Simulation summary

Formula, Symmetry, System, Theory, Remark, Result, expt.
CaAlO(BO₃), "Ccc2, No. 37", "neutral missing calcium atom (V_Ca), Ca-rich", r²SCAN, -, defect formation energy 11.35 eV, -
Ca2ScO3, Immm, interstitial P, r²SCAN, with the framework broken, binding energy of one added P atom -0.20 eV, -
double perovskite Ba₂DySbO₆, -, -, HSE06, 4f levels left out, calculated band gap 5.61 eV, band gap = 4.52 eV (UV-Vis reflectance)
Li₂IrAl, "F4̄3m, No. 216", -, PBEsol, -, energy of formation -0.43 eV per atom, -
RbCu₂TaTe₄, "Ama2, No. 40", -, "the study of doping limits (r²SCAN+rVV10, against HSE06's band edges)", -, n-type doping limit below the conduction-band bottom 0.35 eV; p-type doping limit above the valence-band top -0.31 eV, -
ZnC₄N₂H₁₄Br₄, "P2₁/c, No. 14", -, r²SCAN+D4, -, energy of formation -0.43 eV per atom, -
Cr₄Re(310) slab, "I4/m, No. 87", -, r²SCAN, -, surface energy 2.81 J/m², -
kalsilite KAlSiO₄, "P31c, No. 159", -, DD-RSH-CAM, -, calculated excess of the least direct gap over the band gap by DD-RSH-CAM 0.00 eV, -